DFT results

ZrTi3O8 (P2) (+0.8% uniaxial strain parallel to [001]) was studied in r²SCAN, where its a equals 4.651 Å, its lattice parameter b equals 5.557 Å, its lattice parameter c equals 5.017 Å, its density equals 4.647 g/cm^3, its ⟨dNN⟩ equals 1.893 Å and its shortest O–neighbor distance in the first coordination shell equals 1.863 Å.
Within PBEsol, CdZnGeO4 (Imma) ((010) in-plane biaxial strain of +1%) is found to have an a of 6.043 Å, a lattice parameter b of 6.016 Å, a lattice parameter c of 8.987 Å, a density of 6.392 g/cm^3, a ⟨dNN⟩ of 1.972 Å and a shortest O–neighbor distance in the first coordination shell of 1.883 Å.
Within r²SCAN, K2Te (Fm-3m) (at 2 GPa) is found to have an a of 7.892 Å, a density of 2.780 g/cm^3, a ⟨dNN⟩ of 3.418 Å, a shortest Te–neighbor distance in the first coordination shell of 3.418 Å, a longest center-to-vertex distance in the Te coordination polyhedron of 3.418 Å and a relative change in volume ΔV/V0 of -10.38 %. In experiments on K2Te (antifluorite, Fm-3m) at ambient pressure, a = 8.152 Å. In experiments on K2Te (fluorite, Fm-3m) at ambient pressure, the density is 2.52 g/cm³ (pycnometric).
Within PBEsol, SnSi2Ge3 (P3m1) (+2% uniaxial strain parallel to [0001]) is found to have an a of 4.039 Å, a lattice parameter c of 10.17 Å, a density of 4.540 g/cm^3, a ⟨dNN⟩ of 2.456 Å, a shortest Sn–neighbor distance in the first coordination shell of 2.564 Å and a longest center-to-vertex distance in the Sn coordination polyhedron of 2.672 Å.
Within PBE+D3(BJ), Ga4Se3S (P3m1) is found to have an a of 3.737 Å, a lattice parameter c of 15.73 Å, a density of 4.780 g/cm^3, a ⟨dNN⟩ of 2.444 Å, a shortest Ga–neighbor distance in the first coordination shell of 2.394 Å and a longest center-to-vertex distance in the Ga coordination polyhedron of 2.472 Å.
ScInN2 (Pm) (-3% uniaxial strain parallel to [100]) was studied in PBEsol, where its a equals 5.433 Å, its lattice parameter b equals 3.271 Å, its lattice parameter c equals 7.910 Å, its density equals 6.656 g/cm^3, its ⟨dNN⟩ equals 2.222 Å and its shortest N–neighbor distance in the first coordination shell equals 2.170 Å.
Within PBEsol, strontium zirconium oxide (Cmcm) is found to have an a of 8.125 Å, a lattice parameter b of 8.224 Å, a lattice parameter c of 8.188 Å, a density of 5.508 g/cm^3, a ⟨dNN⟩ of 2.182 Å and a minimum nearest-neighbour distance for Zr of 2.083 Å. When SrZrO3 (Pnma) is measured, the density is 5.48 g/cm³.
Within PBE+D3(BJ), SnMgO2 (P4mm) (under 4 GPa) is found to have an a of 3.814 Å, a lattice parameter c of 4.133 Å, a density of 4.835 g/cm^3, a ⟨dNN⟩ of 2.041 Å and an avg. NN distance at the Mg site (4 neighbors) of 1.992 Å.
TaNbC2 (R-3m) ((0001) in-plane biaxial strain of -1%) was studied in LDA, where its a equals 3.098 Å, its lattice parameter c equals 15.47 Å, its density equals 11.54 g/cm^3, its ⟨dNN⟩ equals 2.201 Å, its shortest Ta–neighbor distance in the first coordination shell equals 2.197 Å and its longest center-to-vertex distance in the Ta coordination polyhedron equals 2.197 Å.
InAlO3 (R-3c) was studied in PBE, where its a equals 5.230 Å, its lattice parameter c equals 13.02 Å, its density equals 6.131 g/cm^3 and its ⟨dNN⟩ equals 1.964 Å.
Within PBEsol, Ni2TlSe2 (I4/mmm) is found to have an a of 3.810 Å, a lattice parameter c of 13.14 Å, a density of 8.351 g/cm^3 and a ⟨dNN⟩ of 2.535 Å. In experiments on it, a = 3.888, c = 13.413 Å (diffraction).
GeSi2 (Cm) (-1% uniaxial strain parallel to [010]) was studied in PBEsol, where its a equals 20.28 Å, its lattice parameter b equals 3.856 Å, its lattice parameter c equals 6.756 Å, its density equals 3.439 g/cm^3, its ⟨dNN⟩ equals 2.366 Å and its shortest Ge–neighbor distance in the first coordination shell equals 2.373 Å.
Within PBEsol, HfZr3N4 (R-3m) (-0.75% uniaxial strain parallel to [0001]) is found to have an a of 3.213 Å, a lattice parameter c of 31.28 Å, a density of 9.053 g/cm^3, a ⟨dNN⟩ of 2.256 Å, a shortest Hf–neighbor distance in the first coordination shell of 2.236 Å and a longest center-to-vertex distance in the Hf coordination polyhedron of 2.236 Å.
Li2NbBiO6 (R-3) was studied in PBE, where its a equals 5.266 Å, its lattice parameter c equals 14.46 Å, its density equals 5.905 g/cm^3 and its ⟨dNN⟩ equals 1.988 Å.
ZrSSe (C2/m) was studied in PBE+D3(BJ), where its a equals 13.35 Å, its lattice parameter b equals 3.689 Å, its lattice parameter c equals 6.376 Å, its density equals 4.834 g/cm^3, its ⟨dNN⟩ equals 2.588 Å and its conventional unit cell angle β equals 117.7 degrees.
Within PBE+D3(BJ), InGaSSe (P-6m2) (at 4 GPa) is found to have an a of 3.714 Å, a lattice parameter c of 15.41 Å, a density of 5.329 g/cm^3, a ⟨dNN⟩ of 2.476 Å, a shortest Ga–neighbor distance in the first coordination shell of 2.374 Å and a longest center-to-vertex distance in the Ga coordination polyhedron of 2.419 Å.
In2Ga5N7 (I-4m2) was studied in PBEsol, where its a equals 3.267 Å, its lattice parameter c equals 32.66 Å, its density equals 6.444 g/cm^3, its ⟨dNN⟩ equals 1.984 Å, its shortest Ga–neighbor distance in the first coordination shell equals 1.957 Å and its longest center-to-vertex distance in the Ga coordination polyhedron equals 1.965 Å.
Within r²SCAN, a 2D slab of SnGeS2Se2 (uniaxial ε = -1% along the shortest lattice translation) is found to have an a of 3.598 Å, a lattice parameter b of 6.313 Å, a ⟨dNN⟩ of 2.516 Å, a geometric thickness (center to center of the outermost atoms) of 3.178 Å, a shortest Ge–neighbor distance in the first coordination shell of 2.470 Å and a longest center-to-vertex distance in the Ge coordination polyhedron of 2.560 Å.
LiAg2 (P6/mmm) was studied in PBEsol, where its a equals 4.644 Å, its lattice parameter c equals 2.719 Å, its density equals 7.282 g/cm^3 and its ⟨dNN⟩ equals 2.694 Å.
Within PBE+U, EuClBr (Pnma) is found to have an a of 7.918 Å, a lattice parameter b of 4.614 Å and a lattice parameter c of 9.169 Å.
Within PBE, Na3Ag2Cl5 (C2/m) (+1.5% uniaxial strain parallel to [001]) is found to have an a of 13.12 Å, a lattice parameter b of 4.007 Å, a lattice parameter c of 9.938 Å, a density of 3.385 g/cm^3, a ⟨dNN⟩ of 2.819 Å and a shortest Ag–neighbor distance in the first coordination shell of 2.817 Å.
Sc2AlN3 (P-3m1) (+1% uniaxial strain along [1-100]) was studied in PBEsol, where its a equals 3.099 Å, its lattice parameter c equals 7.474 Å, its density equals 4.272 g/cm^3, its ⟨dNN⟩ equals 2.152 Å, its shortest Sc–neighbor distance in the first coordination shell equals 2.205 Å and its longest center-to-vertex distance in the Sc coordination polyhedron equals 2.221 Å.
BaSr2MgGe2O8 (P-3m1) ((0001) in-plane biaxial strain of -3%) was studied in PBE, where its a equals 5.513 Å, its lattice parameter c equals 7.271 Å, its density equals 5.293 g/cm^3, its ⟨dNN⟩ equals 1.945 Å, its shortest Ba–neighbor distance in the first coordination shell equals 2.837 Å and its longest center-to-vertex distance in the Ba coordination polyhedron equals 2.837 Å.
Within PBE, TiNiSi4 (Amm2) (under 8 GPa) is found to have an a of 3.569 Å, a lattice parameter b of 3.498 Å, a lattice parameter c of 12.23 Å, a density of 4.762 g/cm^3, a ⟨dNN⟩ of 2.446 Å and a shortest Ni–neighbor distance in the first coordination shell of 2.434 Å.